Q: What does PET-OMAD-S (machine-learned potential) give for hexagonal BaF2 (No. 189)?
A: The V/N is 17.4 Å³ per atom.
Experiment gives BaF2 (Fm-3m) a volume of 19.86 Å³/atom (diffraction).

Q: What does SevenNet-l3i5 (machine-learned potential) give for pyrite-type TiO2 (No. 205)?
A: The V/N is 9.8 Å³ per atom.
In the lab, TiO2 (P42/mnm) shows a volume of 10.41 Å³/atom (diffraction).

Q: What does SevenNet-l3i5 (machine-learned potential) give for orthorhombic FeO (No. 36) (at the lattice parameters of MnO) (remark: doubtful: it relaxed to a cell whose proportions differ from the given one's by over 8%)?
A: The highest Γ-point phonon frequency of the simulation cell is 431.5 1/cm.

Task: estimate the PBE0-1/3 result for Ba4SiGeO8 (Pmn21) (at 16 GPa).
Answer: V/N 14.1 Å³ per atom